{"compound": "orthorhombic FeNiB", "space_group": "Pnma", "system": "O atom occupying a B lattice site, 1 of 8 replaced", "method": "OFR2", "electronic density of states near the Fermi level (within about 0.4 eV) [states/eV per atom]": 0.632, "near-EF spin polarization [%]": -42.88, "total spin moment per cell [μB]": 20.9, "maximum atom-resolved spin moment [μB]": 2.485}
{"compound": "monoclinic Ba4Te3SeS4", "space_group": "Cm", "method": "HSE06+D3", "calculated band gap [eV]": 1.19}
{"compound": "tetragonal Nb4MoGe3", "space_group": "I4/mcm", "method": "v2-sregTM", "electronic density of states near the Fermi level (within about 0.4 eV) [states/eV per atom]": 0.585}
{"compound": "BaTiP2", "space_group": "P4/nmm", "method": "r²SCAN", "calculated band gap [eV]": 0.00}
{"compound": "monoclinic Hf2Fe2Cu", "space_group": "C2/c", "method": "GGA-PBEsol", "electronic density of states near the Fermi level (within about 0.4 eV) [states/eV per atom]": 1.057}
{"compound": "monoclinic Y4RuIr", "space_group": "C2/c", "system": "Pd atom occupying an Ir lattice site, 1 of 4 replaced", "method": "r²SCAN", "energy of substitution [eV]": 0.40}
{"compound": "Nb8Ni", "space_group": "I4/mmm", "system": "(100) surface, 19.1 Å film", "method": "r²SCAN", "mean nearest-neighbour (NN) spacing [angstrom]": 2.704, "slab thickness d between the centres of the outermost atoms [angstrom]": 17.41, "minimum atomic pair distance r_min [angstrom]": 2.342}
{"compound": "TaRhCu4", "space_group": "F-43m", "system": "Pt substituting for Rh, 1 in 4", "method": "GGA-PBEsol", "energy of substitution [eV]": -0.36}
{"compound": "rhombohedral Ti2In2N", "space_group": "R-3m", "system": "(10-11) face, 5.4 Å thick", "method": "r²SCAN", "mean nearest-neighbour (NN) spacing [angstrom]": 2.350, "slab thickness d between the centres of the outermost atoms [angstrom]": 4.166, "minimum atomic pair distance r_min [angstrom]": 1.982}
{"compound": "tetragonal Zr4MoC4", "space_group": "I4/m", "method": "PBEsol+DMFT", "calculated band gap [eV]": 0.00}
{"compound": "cubic CsVN2", "space_group": "Fd-3m", "method": "DD-r2SCANH", "calculated largest Eg near the Fermi energy [eV]": 0.953, "calculated energy gap between occupied and unoccupied states [eV]": 0.953}
{"compound": "TaTe5", "space_group": "Cmcm", "system": "sheet, 2 layers", "method": "rVV10", "cleavage energy Ecl [J/m²]": 0.39}
{"compound": "Al5GaP5As", "space_group": "P1", "method": "PET-OMAD-S (machine-learned potential)", "formation enthalpy [eV atom⁻¹]": -0.51}
{"compound": "orthorhombic BeZnS2", "space_group": "Pna21", "system": "(100) face, 9.3 Å thick", "method": "LDA", "remark": "doubtful: it includes the strain energy of another functional's geometry", "surface energy γ [J/m²]": 0.65}
{"compound": "hexagonal Ti2PtPdGa2", "space_group": "P-6m2", "system": "Ge atom occupying a Ga lattice site (next to 3 Pd, 2 Pt and 6 Ti), 1 of 12 replaced", "method": "r²SCAN", "energy of substitution [eV]": 0.14}
{"compound": "tetragonal Rb2TeAt6", "space_group": "I4/m", "system": "(101) face, 20.2 Å thick", "method": "HSEsol", "electron affinity χ [eV]": 4.22}
{"compound": "orthorhombic LiCNS", "space_group": "Pnma", "method": "HSE", "calculated Eg (direct) [eV]": 5.114}
{"compound": "tetragonal La5YAg4", "space_group": "P4/mmm", "method": "GGA-PBEsol", "average volume per atom [Å³ per atom]": 27.8}
{"compound": "chalcopyrite CdGeP2", "space_group": "I-42d", "system": "Pb substituting for Ge, 1 in 8", "method": "MACE-MPA-0+D3(BJ) (machine-learned potential)", "energy of substitution [eV]": 1.25}
{"compound": "InAu5Sb2", "space_group": "P21/m", "system": "(100) surface, 9.7 Å film", "method": "r²SCAN", "vacuum work function [eV]": 4.56}
{"compound": "monoclinic Ba2SiSe2S2", "space_group": "P21/m", "method": "MACE-MPA-0 (machine-learned potential)", "S-wave velocity of the polycrystalline material [km s⁻¹]": 1.377, "θD^el [K]": 149.2}
{"compound": "marcasite-type osmium ditelluride", "system": "(010) face, 12.8 Å thick", "method": "r²SCAN", "E_vac − E_VBM [eV]": 4.85}
{"compound": "tetragonal strontium titanate", "method": "SOGGA11", "remark": "doubtful", "calculated largest Eg near the Fermi energy [eV]": 1.909, "calculated energy gap between occupied and unoccupied states [eV]": 1.909, "expt.": "band gap 3.26 eV (perovskite, single crystal, 3 K, optical absorption)"}
{"compound": "tetragonal Ta5VSn2", "space_group": "P-4m2", "system": "In atom occupying a Sn lattice site, 1 of 8 replaced", "method": "r²SCAN", "energy of substitution [eV]": 0.69}